DFT results

TASK predicts that rhombohedral tungsten disulfide (shear strain of +4.5% between the [1-100] and [11-20] directions) has a theoretical smallest valence-to-conduction band gap at the same k-point of 2.135 eV. Measurements on unstrained WS2 (3R, R3m) find a smallest direct gap of 2.06 eV (77 K, A exciton transition energy, exciton binding not added).
HSE06 hybrid DFT gives Mg4PbSSe4 (space group R3m, no. 160) (in the unit cell of PbCd4SSe4) a theoretical smallest valence-to-conduction band gap at the same k-point of 2.244 eV.
M11 gives Cd2CuGaSe4 (space group Pmn21, no. 31) a theoretical smallest valence-to-conduction band gap at the same k-point of 5.942 eV and a median optical excitation energy of 10.93 eV.
GW (G0W0 from r2SCAN) gives Hg6PbS8Zn (space group Pm, no. 6) (in the unit cell of ZnPbHg6Se8) a theoretical smallest valence-to-conduction band gap at the same k-point of 1.116 eV.
PBEsol+D3 gives BiNS2F6 (space group Cmmm) (+2.25% shear strain between [100] and [010]) a theoretical smallest valence-to-conduction band gap at the same k-point of 2.193 eV.
B3LYP predicts that Br6C2Se (space group P21/m, no. 11) (at 3 GPa) has a theoretical smallest valence-to-conduction band gap at the same k-point of 1.881 eV.
r2SCAN meta-GGA predicts that B6P (boron subphosphide) (space group R-3m, no. 166) has a theoretical smallest valence-to-conduction band gap at the same k-point of 2.751 eV.
DD-r2SCANH predicts that NbO4Rb3 (space group I-42m, no. 121) ((100) plane strained biaxially by +3%) has a theoretical smallest valence-to-conduction band gap at the same k-point of 6.712 eV.
r2SCAN meta-GGA gives Ag2O4PbSi (space group I-4, no. 82) a theoretical smallest valence-to-conduction band gap at the same k-point of 1.965 eV.
HSE06+D3 predicts that SrSb4O6Br2 (space group I4/mmm) has a theoretical smallest valence-to-conduction band gap at the same k-point of 1.569 eV.
rev-vdW-DF2 gives C7H8N4Se (space group P21, no. 4) a theoretical smallest valence-to-conduction band gap at the same k-point of 2.180 eV.
PBE0 gives Cd5HgS5Te (space group P3m1, no. 156) (at 8 GPa) (remark: doubtful: the result may owe much to the strain of another method's geometry) a theoretical smallest valence-to-conduction band gap at the same k-point of 1.187 eV.
r2SCAN meta-GGA predicts that Br4CaK2 (space group I4/mmm, no. 139) has a theoretical smallest valence-to-conduction band gap at the same k-point of 4.824 eV.
HSE06 hybrid DFT predicts that Bi2O2Te (bismuth oxytelluride) (space group I4/mmm, no. 139) has a theoretical smallest valence-to-conduction band gap at the same k-point of 1.674 eV.
r2SCANh predicts that C10H12N2O8S2 (space group P-1, no. 2) has a theoretical smallest valence-to-conduction band gap at the same k-point of 4.785 eV.
RS-DDH gives orthorhombic SiS2 (space group Ibam) (-4.5% biaxial strain in the (010) plane, other dimensions held) a theoretical smallest valence-to-conduction band gap at the same k-point of 4.967 eV.
DFT (PBEsol) predicts that Cd2Se3TeZn2 (space group C2, no. 5) ((001) plane strained biaxially by +1%) has a theoretical smallest valence-to-conduction band gap at the same k-point of 0.638 eV.
r2SCAN+D3(BJ) predicts that BrI (space group Cmcm, no. 63) (under biaxial strain of -3% in the (001) plane, other dimensions fixed) has a theoretical smallest valence-to-conduction band gap at the same k-point of 1.571 eV.
HSE06@PBE gives CN4SiSr2 (space group C2/m, no. 12) ((001) plane strained biaxially by -1.6%) a theoretical smallest valence-to-conduction band gap at the same k-point of 2.661 eV.
DD-RSH-CAM+SOC predicts that Sb2Se2Te (space group R-3m, no. 166) (under uniaxial strain of -2% in the [11-20] direction) has a theoretical smallest valence-to-conduction band gap at the same k-point of 0.505 eV.
M06-2X predicts that BaPbGe2O6 (space group Fm-3m) has a theoretical smallest valence-to-conduction band gap at the same k-point of 5.638 eV.
r2SCAN+rVV10 predicts that hcp argon has a theoretical smallest valence-to-conduction band gap at the same k-point of 9.560 eV. Experimentally, Ar (solid, Fm-3m) has a band gap of 14.16 eV (4.2 K, exciton absorption series limit).
r2SCAN+rVV10 gives PbS (lead sulfide) (space group P63mc, no. 186) ((0001) plane strained biaxially by -2%) a theoretical smallest valence-to-conduction band gap at the same k-point of 0.796 eV. As measured, unstrained PbS (rocksalt, Fm-3m) has a smallest direct gap of 0.41 eV (300 K, direct).
mTASK gives AsBr2F (space group Cm, no. 8) a theoretical smallest valence-to-conduction band gap at the same k-point of 4.471 eV.
HSE06 hybrid DFT gives Ag2Cs3I (space group P4/mmm, no. 123) (under uniaxial strain of +1.5% in the [100] direction) a theoretical smallest valence-to-conduction band gap at the same k-point of 1.292 eV, an energy difference ΔE with respect to the unstrained lattice of 0.496 meV atom⁻¹ and a stress along the uniaxial loading direction (positive for tension) of 0.213 GPa.
HSE12s gives MgPb2Te6Zn3 (space group P3m1, no. 156) a theoretical smallest valence-to-conduction band gap at the same k-point of 1.858 eV.
r2SCAN0 predicts that B20 GeRu (space group P213, no. 198) (under uniaxial strain of +1.5% in the [001] direction) (remark: doubtful) has a theoretical smallest valence-to-conduction band gap at the same k-point of 1.445 eV. As measured, unstrained GeRu (B20 cubic, P213) has a band gap of 0.15 eV (ceramic, electrical resistivity).
TM predicts that orthorhombic barium metasilicate ((100) plane strained biaxially by -1.2%) has a theoretical smallest valence-to-conduction band gap at the same k-point of 4.762 eV.
HSE06+D3 predicts that C4H5N3O5 (space group P-1) (+1.5% biaxial strain in the (001) plane) has a theoretical smallest valence-to-conduction band gap at the same k-point of 3.823 eV.
GW (G0W0 from HSE06) predicts that Ba6O8Zr (space group Fm-3m, no. 225) has a theoretical smallest valence-to-conduction band gap at the same k-point of 4.345 eV.
HSE06 hybrid DFT gives CaCd3Se2Te2 (space group P3m1, no. 156) a theoretical smallest valence-to-conduction band gap at the same k-point of 1.464 eV and a m_h* (harmonic average over directions) of 0.430 m_e.
B3PW91 predicts that C6F8O4 (space group P-1) has a theoretical smallest valence-to-conduction band gap at the same k-point of 4.908 eV.